Formula; Symmetry; Case; Functional; Remark; Result; observed
21R-carborundum; No. 160; -1% (0001) biaxial strain; RPBE; -; hole conductivity effective mass (directional harmonic mean) 0.752 m0; unstrained SiC (α, hexagonal, P63mc): hole mass 1 m_e
cubic Co3Mo; No. 221; fixed TaCo3 cell; PBE; -; magnetization M 0.20 μ_B/atom; -
hexagonal MoTaS2Se2; No. 187; +3% (0001) biaxial strain; PBE+D3(BJ); -; "E_strained − E_unstrained 23.66 meV/atom; direction-averaged in-plane stress σ_ip (positive for tension) 6.494 GPa"; -
B2 CuPd; Pm-3m; -; r2SCAN; doubtful; mean density of states in a window of roughly ±0.4 eV centred on E_F 0.596 states/eV per atom; -
rhombohedral Ga6InAs2Sb5; No. 160; -; PBEsol; -; formation energy from the elements -0.13 eV per atom; -
Pd3GaBiS2; R-3m; -; PBE; -; mean atomic volume 19.4 Å³/atom; -
orthorhombic MoW; No. 65; -; PBEsol; -; "mean density of states in a window of roughly ±0.2 eV centred on E_F 0.546 states/eV per atom; mean magnitude of the group velocity on the Fermi surface 7.560 10⁵ m/s"; -
cubic LaCd4Ba; No. 216; under uniaxial strain of -1.5% in the [001] direction; PET-OMAD-S (machine-learned potential); -; mean atomic volume 26.5 Å³/atom; -
wurtzite indium(III) phosphide; No. 186; -; PBE; -; K_0 60 GPa; InP (F-43m): bulk modulus 71 GPa (from measured elastic constants)
trigonal GaInAl2O6; No. 164; under uniaxial strain of +2.25% in the [0001] direction; LDA; -; CBM effective mass 0.29 m0; -
hexagonal VRbCl3; No. 194; -; PBEsol; doubtful: the run may have ended in a false, metastable or unconverged electronic or spin state; mean atomic volume 23.6 Å³/atom; volume 25.77 Å³/atom (diffraction)
Ga3AlIn2N6; P31m; +1.5% uniaxial strain along [1-100]; r2SCAN; -; average transverse strain -0.402 %; -
monoclinic SnCdSi2O6; No. 15; -1.2% (001) biaxial strain; r2SCAN; -; mean atomic volume 12.6 Å³/atom; -
orthorhombic Cs2S3 (dicesium trisulfide); No. 36; +3.6% [010]/[001] shear strain; r2SCAN; -; calculated bandgap 1.69 eV; -
NbTi2MoC4; Cmm2; -; PBEsol; -; mean density of states in a window of roughly ±0.2 eV centred on E_F 0.781 states/eV per atom; -
CsKAgInCl6; P4/nmm; -; WC; -; CBM effective mass 0.26 m0; -
cubic zirconium oxide; No. 225; -; MACE-MPA-0 (machine-learned potential); -; mean atomic volume 11.4 Å³/atom; volume 10.99 Å³/atom (diffraction)
rutile VO2; P42/mnm; -; PBEsol; doubtful; "volumetric mass density 4.804 g/cm³; ⟨d_NN⟩ 1.897 Å; lattice parameter a 4.571 Å; c lattice constant 2.745 Å; average of the 6 shortest interatomic distances from the V site 1.905 Å"; density 4.65 g/cm³ (tetragonal, theoretical density), a = 4.554, c = 2.856 Å (rutile, high-temperature metallic phase)
rhombohedral FePd (iron palladium); No. 166; -2% (0001) biaxial strain; MEAM (force field); -; "E_strained − E_unstrained 12.36 meV/atom; direction-averaged in-plane stress σ_ip (positive for tension) -7.633 GPa"; -
monoclinic Sn4Au2NiCo; No. 12; (001) in-plane biaxial strain of -4.5%, no out-of-plane cell relaxation; WC; -; "mean density of states in a window of roughly ±0.2 eV centred on E_F 0.446 states/eV per atom; E_strained − E_unstrained 75.71 meV/atom; direction-averaged in-plane stress σ_ip (positive for tension) -15.87 GPa"; -
rhombohedral YAlO3 (yttrium monoaluminate); No. 155; under uniaxial strain of +2.4% in the [1-100] direction; PBEsol; without LO-TO splitting; highest Γ-point phonon frequency 688 cm-1; -
tetragonal Co6NbW; No. 123; -; PBEsol; -; formation energy from the elements -0.16 eV per atom; -
monoclinic Al3Ga3In2N8; No. 6; -; HSE06; -; calculated bandgap 2.30 eV; -
LuYO3; P3m1; at 10 GPa; PW91; -; hole conductivity effective mass (directional harmonic mean) 0.935 m0; -
wurtzite aluminium phosphide; -; at 2 gigapascals; GW (G0W0 from PBE); -; calculated bandgap 2.77 eV; AlP (F-43m) at ambient pressure: band gap 2.5 eV (300 K)
MnFePtNi9; P4mm; -; PBEsol; -; magnetization M 1.00 μ_B/atom; -
cubic PdAu3; No. 221; fixed Au3Cu cell; r2SCAN; doubtful; "mean density of states in a window of roughly ±0.2 eV centred on E_F 0.273 states/eV per atom; mean magnitude of the group velocity on the Fermi surface 9.390 10⁵ m/s"; -
trigonal AlInPAs; No. 156; -; PBEsol; -; CBM effective mass 0.09 m0; -
tetragonal ZnAuLa2; No. 123; -; PET-OMat-S (machine-learned potential); -; mean atomic volume 26.8 Å³/atom; -
monoclinic Ni2PdPtSi4; No. 6; +1.6% (001) biaxial strain; LDA; -; mean atomic volume 13.3 Å³/atom; -
cubic SnO2 (stannic oxide); No. 227; -; GW (G0W0 from PBEsol); -; calculated minimum direct energy gap 3.751 eV; SnO2 (P42/mnm): band gap 3.6 eV (300 K, optical)
tetragonal NbRuPb2O6; No. 123; +1% (001) biaxial strain; PBE; -; perpendicular strain ε_⊥ along the (001) normal -0.600 %; -